When Cu$_2$Mg$_3$NiY$_6$ (space group Cmmm, no. 65) (-0.5% biaxial strain parallel to (010)) is calculated with optB88-vdW, the calculated bandgap is 0.0 eV.
We ran DFT (LDA) on F$_2$Mn$_2$OSe$_2$Sr$_2$ (space group I4/mmm, no. 139) (pressure: 12 GPa) and found that its magnetization M is 0.9 μ_B/atom.
We ran rVV10 on CSe (space group Pnma, no. 62) (remark: without LO-TO splitting) and found that its highest phonon wavenumber at q = 0 (without LO–TO splitting) is 990 cm-1.
We ran DFT (r2SCAN) on AgAlBr$_6$Rb$_2$ (space group Fm$\bar{3}$m, no. 225) (cell parameters taken from Rb$_2$AgAlCl$_6$) (remark: without LO-TO splitting) and found that its highest phonon wavenumber at q = 0 (without LO–TO splitting) is 347 cm-1.
We ran hybrid DFT (HSE06) on Cu$_2$HfRh$_2$ScSi$_4$ (space group C222, no. 21) and found that its cell volume per atom is 15 Å³/atom.
When CoGe$_2$ (space group Cmce, no. 64) is calculated with hybrid DFT (HSE06), the DOS near E$_F$ (about ±0.4 eV) is 0.261 states/eV per atom.
When In$_2$Pt$_3$Sr (space group P6/mmm, no. 191) is calculated with hybrid DFT (HSE06), the heat of formation is -0.8 eV per atom.
We ran r²SCAN+D3(BJ) on ordered Hf$_{0.5}$Zr$_{0.5}$S$_{1.5}$Te$_{0.5}$ (space group Cm, no. 8) and found that its lattice parameter a is 14.12 Å, its unit cell dimension b is 3.734 Å, its c is 6.442 Å, its calculated density is 5.422 g/cm3, its mean distance to the closest neighbouring atom is 2.594 Å and its conventional unit-cell parameter β is 117.1 deg.
When Be$_3$HgS$_3$Se (space group R3m, no. 160) (-1% axial strain in the [11$\bar{2}$0] direction) is calculated with DD-r²SCANH, the calculated bandgap is 2.6 eV.
We ran DFT (r2SCAN) on Bi2ScAlO6 (space group R3) (under biaxial strain of +1.5% in the (0001) plane) and found that its calculated bandgap is 3.4 eV.
We ran HISS on Hf$_4$NiZn (space group Cmmm, no. 65) and found that its calculated bandgap is 0.0 eV.
We ran hybrid DFT (HSE06) on pyrite-type O$_2$Zn (under biaxial strain of +3% in the (001) plane, other dimensions fixed) (remark: without LO-TO splitting) and found that its highest phonon wavenumber at q = 0 (without LO–TO splitting) is 942 cm-1.
We ran DFT (r2SCAN) on BiP3 (space group R3) and found that its frequency of the lowest Γ-point optical mode (negative values denote imaginary frequencies) is 122.7 cm-1, its lattice thermal conductivity (κ$_{xx}$ + κ$_{yy}$ + κ$_{zz}$)/3 at 300 K is 7.335 W/mK, its phonon thermal conductivity perpendicular to the c-axis at 300 K is 6.753 W/mK, its c-axis phonon thermal conductivity κ$_{ph}$ at T = 300 K is 8.499 W/mK and its directionally averaged lattice thermal conductivity at 300 K without isotope scattering is 7.335 W/mK.
When Ti2N (space group P63/mmc) is calculated with SevenNet-0 (machine-learned potential), the frequency of the lowest Γ-point optical mode (negative values denote imaginary frequencies) is 69.53 cm-1.
We ran optPBE-vdW on AlN (space group Fm-3m) and found that its cell volume per atom is 8 Å³/atom. When AlN (P63mc) is measured, the volume is 10.43 Å³/atom (diffraction).
When AgBa$_2$CuSb$_2$ (space group P$\bar{6}$m2, no. 187) is calculated with MACE-MPA-0 (machine-learned potential), the heat of formation is -0.7 eV per atom.
We ran DFT (PBEsol) on CTi$_4$ (space group I4$_1$/amd, no. 141) and found that its cell volume per atom is 14 Å³/atom.
We ran DFT (r2SCAN) on N$_3$Ta$_2$W (space group Cm, no. 8) and found that its heat of formation is -1.0 eV per atom.
When MgCd3Zn2S6 (space group P3m1) is calculated with DFT (r2SCAN), the calculated E$_g$ (direct) is 1.967 eV.
We ran rVV10 on CoITe (space group Pmmn, no. 59) (pressure: 2 GPa) and found that its cell volume per atom is 25 Å³/atom.
We ran DFT (r2SCAN) on AsGa$_4$NP$_2$ (space group R3m, no. 160) (pressure: 6 GPa) and found that its DOS near E$_F$ (about ±0.2 eV) is 0.041 states/eV per atom.
We ran Stillinger-Weber (force field) on ordered ZnS$_{0.25}$Se$_{0.5}$Te$_{0.25}$ (space group Amm2, no. 38) and found that its cell volume per atom is 24 Å³/atom.
When CaI$_2$ (space group P$\bar{6}$2m, no. 189) is calculated with DFT (PBEsol), the cell volume per atom is 33 Å³/atom.
When Ga2Y3N5 (space group R3m) is calculated with hybrid DFT (HSE06), the calculated E$_g$ (direct) is 2.140 eV.